In the lab, EuMg2Sb2 (P-3m1) shows a = 4.653, c = 7.667 Å (trigonal CaAl2Si2-type, single crystal, 6.6 K, single-crystal neutron diffraction). EuMg2Sb2 in P-3m1 was studied in LAK, where its a-axis lattice constant equals 4.750 Å and its lattice parameter c equals 7.820 Å.
Ni2P (dinickel phosphide) in No. 189 was studied in LAK, where its spin moment of nickel equals 0.00 μ_B.
As measured, CoSb3 (Im-3) has a highest zone-centre phonon of 275 cm⁻¹ (skutterudite, infrared-active Fu mode, far-infrared reflection). Within B3LYP, CoSb3 in Im-3 (remark: without LO-TO splitting) is found to have a highest-frequency Γ mode without LO–TO splitting of 254 1/cm.
Within DFT (PBEsol), YCu2 in Imma is found to have a compression modulus of 94 GPa.